Computed values

compound; symmetry; system; method; remark; result; measured
hexagonal BN; -; P63/mmc symmetry prior to optimization; r²SCAN; doubtful: it includes the strain energy of another functional's geometry; relative energy vs. the Fmm2 polymorph 0.320 meV atom⁻¹; -
NbMoN₂; Pmm2; -; SevenNet-0 (machine-learned potential); -; volume per atom 10.7 Å³/atom; -
CuGaAsF; I2₁2₁2₁; -; PBE; -; harmonic mean of the directional hole effective masses 0.467 m_e; -
Cr2I2ClBr3; -; sheet; SCAN; -; total magnetic moment per atom 0.75 Bohr magnetons per atom; -
KZnVF₇; Cmcm; -; PBE+U; -; maximum local spin moment 1.010 Bohr magnetons; -
AsTaF₈; Cmmm; pressurized to 1.5 GPa; LDA; doubtful; harmonic mean of the directional hole effective masses 2.064 m_e; -
Rb₃As₅O₉; P31m; -; HSE06; -; calculated lowest direct bandgap 4.265 eV; -
Rb2MnTe2; Ibam; -; SevenNet-l3i5 (machine-learned potential); -; volume per atom 41.1 Å³/atom; volume = 39.08 Å³/atom (diffraction)